Zn₂PdCuTi₈ [I4/mmm] was studied in DFT-PBEsol, where its B0 equals 134 GPa.
RuPd3Ge4 [Pm] was studied in SevenNet-l3i5 (machine-learned potential), where its B0 equals 118 GPa.
LaNa₃As₂ [P3̄m1] was studied in PET-MAD-S 1.6 (machine-learned potential), where its B0 equals 44 GPa.
Within DFT-PBEsol, Bi₃Al₂Ga [P3m1] is found to have a B0 of 43 GPa.
Ag₅Si [P6̄2m] was studied in MACE-MPA-0 (machine-learned potential), where its B0 equals 82 GPa.
L12 Ni3Sn [Pm-3m] was studied in DFT-PBEsol, where its B0 equals 189 GPa.
MgRh6Ni [C2/m] was studied in PET-OMat-S (machine-learned potential), where its B0 equals 198 GPa.
Sn₄GePb₃ [P3m1] was studied in MACE-MPA-0 (machine-learned potential), where its B0 equals 33 GPa.
MoPbBa₂O₆ [C2/m] was studied in SevenNet-0 (machine-learned potential), where its B0 equals 99 GPa.
Within PET-MAD-S 1.6 (machine-learned potential), Cd2Be6S5Te3 [P3m1] is found to have a B0 of 64 GPa.
Within DFT-r2SCAN, Ag₃Ni₁₂Co [P4/mmm] is found to have a B0 of 185 GPa.
PdPt₂Ni₂Ru [P4/mmm] was studied in DFT-PBEsol, where its B0 equals 254 GPa.
Pd₂Ta₅ [I4/mmm] was studied in EAM (force field), where its B0 equals 178 GPa.
Within MACE-MPA-0 (machine-learned potential), ZnPbS₂O₈ [P3̄] is found to have a B0 of 42 GPa.
Within PET-OMAD-S (machine-learned potential), MoHf₅C₆ [C2/m] is found to have a B0 of 246 GPa.
SnSe [P6̄m2] was studied in DFT (LDA), where its B0 equals 52 GPa. Experiment gives SnSe (GeS-type orthorhombic (Phase I), Pnma) a bulk modulus of 39.8 GPa (powder, 300 K, EOS fit to synchrotron XRD P-V data).
Within PET-OMat-S (machine-learned potential), Au₃W [Pmmn] is found to have a B0 of 173 GPa.
Within DFT-r2SCAN, rhombohedral perovskite NbKO₃ is found to have a B0 of 125 GPa. Measurements on NbKO3 (perovskite, Amm2) find a bulk modulus of 138 GPa.
Bi₂Sr₅OSe [P4/mmm] was studied in SevenNet-0 (machine-learned potential), where its B0 equals 36 GPa.
CrNb₇ [I4/mmm] was studied in DFT-PBEsol, where its B0 equals 187 GPa.
Within DFT-r2SCAN, Pt₄Mo [R3̄m] is found to have a B0 of 271 GPa.
Al₂Ir₃Mn [P3̄m1] was studied in PET-OMat-S (machine-learned potential), where its B0 equals 222 GPa.
Al₅Cu₂Co₂Ir [C2/m] was studied in MACE-MPA-0 (machine-learned potential), where its B0 equals 140 GPa.
CuPd₃Mg₄ [R3̄m] was studied in DFT-PBEsol, where its B0 equals 97 GPa.
Within DFT-r2SCAN, PbGeAs₂O₈ [C2/m] (same cell size and shape as BaGeAs₂O₈) is found to have a B0 of 60 GPa.
Within PET-OMat-S (machine-learned potential), MnCr₄AgSe₈ [F4̄3m] is found to have a B0 of 68 GPa.
Zr₂NbC₂ [Immm] was studied in SevenNet-0 (machine-learned potential), where its B0 equals 193 GPa.
Within DFT-r2SCAN, In₄Nb₂Ca [I4/mmm] is found to have a B0 of 92 GPa.
Within SevenNet-l3i5 (machine-learned potential), La2Lu2SiGeO [Cmcm] is found to have a B0 of 95 GPa.
Within SevenNet-0 (machine-learned potential), ScMnPt2 [P4/mmm] is found to have a B0 of 155 GPa.
PdSr₂H₄ [I4/mmm] was studied in DFT-r2SCAN, where its B0 equals 41 GPa.
Within DFT-PBEsol, AlCoIrTi [F4̄3m] is found to have a B0 of 219 GPa.